Calculated properties

## marcasite-type osmium diantimonide
MS2 results
length of lattice vector a: 5.962 Å
b: 6.696 Å
length of lattice vector c: 3.202 Å
measured: a = 5.912, b = 6.653, c = 3.196 Å (diffraction, on the paper's own axes)